Computed values

compound & space group & system & experiment & theory & remark & result \\
\hline
LuCo2B2C & No. 139 & - & - & r2SCAN & - & net spin moment 0.0 μB/atom \\
Mg10Pd9Au2 & P-3 & - & - & r2SCAN & - & crystal density 7.90 g cm⁻³; energy relative to competing phases 11 meV per atom; cohesive energy (E_coh) 3.58 eV atom⁻¹; total DOS at the Fermi energy 0.37 per eV per atom \\
NiTi2S4 (nickel titanium sulfide) & No. 12 & - & - & r²SCAN+rVV10 & - & E_form -1.4 eV atom⁻¹ \\
ScV2Al20 & Fd-3m & interstitial H & - & r2SCAN & - & binding energy for single-H insertion -0.67 eV; excess volume of the cell with one added H atom over the pristine cell 3.7 Å^3; H-induced change in net cell magnetic moment (one atom added) 0.00 Bohr magnetons \\
Ho2CF2 & No. 164 & - & - & r2SCAN & - & crystal density 8.78 g cm⁻³; energy relative to competing phases -101 meV per atom \\
PtSi53 (platinum silicide) & No. 216 & - & - & r2SCAN & - & bulk modulus B 97 GPa \\
LaPd2Si & Pnma & (011) surface & - & r2SCAN & - & γ_surf 1.0 J/m² \\
MoO3 (molybdenum oxide) & No. 46 & - & MoO3 (α): band gap 3.0 eV (approximate, reported values vary from 2.7 to 3.2 eV) & G0W0@r²SCAN & - & calculated QP gap at the G0W0 level 3.46 eV \\
BaCu2S2 (barium copper sulfide) & No. 12 & - & BaCu2S2 (α, Pnma): band gap 2.3 eV & HSE06 & - & calculated minimum direct energy gap 1.83 eV \\
V-Pt compound V3Pt & No. 123 & - & - & PBE & - & E_form -0.3 eV atom⁻¹ \\
Si(111) with coverages θ_H = 2/3 and θ_Br = 1/3 at strain ε = +2% & - & - & - & PBEsol & counted from the hydrogen-terminated face & induced surface stress 0.0693 N/m \\
SiC: 4H-SiC with 1 C, 1 N and 1 O added, and 2 Si removed, structure 5525fc & - & - & - & PBEsol & - & energy relative to the initial configuration -14.89 eV \\
V3CrB4 (vanadium chromium boride) & No. 38 & - & - & r2SCAN & - & net spin moment 0.0 μB/atom \\
YBi2O4I & No. 123 & - & - & r2SCAN & - & E_form -2.1 eV atom⁻¹ \\
Hf3Si2N6 & No. 164 & (0001) surface plane & - & r2SCAN & - & γ_surf 0.0 J/m² \\
Rb3WO4F & No. 186 & - & - & r2SCAN & - & net spin moment 0.0 μB/atom \\
BaCu2SeS & No. 107 & - & - & r²SCAN+rVV10 & - & net spin moment 0.0 μB/atom \\
TaO(PO4) & No. 15 & - & TaO(PO4) (P21/c): volume 14.08 Å³/atom (diffraction) & r2SCAN & - & cell volume per atom 13 Å³ per atom \\
SrMgH4 (strontium magnesium hydride) & No. 36 & - & - & r2SCAN & - & crystal density 2.59 g cm⁻³; energy relative to competing phases -6 meV per atom; cohesive energy (E_coh) 2.63 eV atom⁻¹ \\
Na2SnCl6 & P-31m & (0001) surface & - & r²SCAN+rVV10 & - & γ_surf 0.1 J/m² \\
MgTi2S4 (magnesium titanium sulfide) & No. 156 & - & - & vdW-DF-cx & - & cell volume per atom 17 Å³ per atom \\
RbNa3Th2P4 (rubidium sodium thorium phosphide) & No. 164 & (0001) surface plane & - & r²SCAN+rVV10 & - & γ_surf 0.1 J/m² \\
AlInAs2 on +0%-strained AlGa3Sb4 (cation first) & - & - & - & PBEsol & - & barrier layer strain (absolute value) 4.12 % \\
La2SbP & No. 166 & (10-14) surface plane & - & r²SCAN+rVV10 & - & work function 3.8 eV \\
PbCuI3 & R3m & - & - & r²SCAN+rVV10 & - & calculated minimum direct energy gap 1.32 eV \\
Ba-Pd-Au compound Ba2PdAu & No. 59 & - & - & r2SCAN & - & cell volume per atom 32 Å³ per atom \\
DyNi2BeSi (dysprosium nickel beryllium silicide) & No. 107 & - & - & r2SCAN & 4f moments left out; the magnetic order is undecided & maximum atomic magnetic moment μ_max 0.28 Bohr magnetons; volume magnetization μ_0M 0.09 T; abs((N_↑ − N_↓)/(N_↑ + N_↓)) at E_F 8 %; ferromagnetic stabilization energy relative to the lowest competing magnetic order 0.0 meV per magnetic atom \\
UWO6 & P4 & - & - & r²SCAN+D4 & - & E_form -2.8 eV atom⁻¹ \\
KInO2 (potassium indium oxide) & No. 166 & - & - & r2SCAN & - & cell volume per atom 14 Å³ per atom \\
Mg-Au compound MgAu8 & No. 162 & (2-1-11) surface plane & - & r2SCAN & - & work function 4.9 eV \\
Y2Te2S & No. 71 & - & - & r²SCAN+rVV10 & - & E_form -1.9 eV atom⁻¹ \\
Ca-Au-Bi compound CaAuBi & No. 216 & (331) surface plane & - & r²SCAN+rVV10 & - & γ_surf 0.9 J/m² \\